Pr7Co6Al7 (P4/mbm): calculated and measured properties

Volume
- calculated, DFT-r2SCAN: 20.47 Å³/atom
- experiment: 20.09 Å³/atom (diffraction)